Calculated properties

At the SevenNet-0 (machine-learned potential) level, orthorhombic BaSrHfNbO6 (Pmmm) shows a volume of 14 Å³/atom. At the GW (G₀W₀@PBE) level, cubic NaLiSe (F-43m) (-1.5% biaxial strain in the (001) plane) shows a computed band gap of 4.1 eV. According to HSE06@PBE, monoclinic ordered GeS0.25Se0.75 (Pm) (+3.6% uniaxial strain along [100]) has a computed band gap of 1.6 eV. Experiment gives GeS0.25Se0.75 (alloy, Pnma) a band gap of 1.27 eV (nanostructure, diffuse reflectance). At the r2SCAN level, monoclinic Cd7SeSTe5 (Cm) shows a computed band gap of 0.9 eV. At the WC level, a sheet of MnBi2Te4 (+6% biaxial strain in its plane) shows a largest spin moment on one atom of 4.345 μB. According to PBEsol, cubic Sr2TiBiO6 (Fm-3m) has a volume of 14 Å³/atom. At the LDA level, LaBiFe2O6 (R3) (+2% biaxial strain in the (0001) plane, other dimensions held) shows a largest spin moment on one atom of 3.891 μB. According to PBEsol, Hf2NiCu (Amm2) (+1.6% biaxial strain in the (010) plane) has a volume of 16 Å³/atom. According to HSE06, tetragonal Na2PdI6 (I4/mmm) has a computed smallest direct gap of 1.123 eV. According to PBEsol, orthorhombic AuPb4 (Ccce) has a lowest optical phonon at the zone centre (negative if imaginary) of 19.68 cm⁻¹. According to rSCAN, In3PAs2 (P3m1) (remark: doubtful: it includes the strain energy of another functional's geometry) has an energy of formation of -0.4 eV/atom. According to HSE06@PBE, monoclinic ordered MoSe0.25S1.75 (Cm) (+2.25% biaxial strain in the (001) plane) has a computed smallest direct gap of 1.913 eV.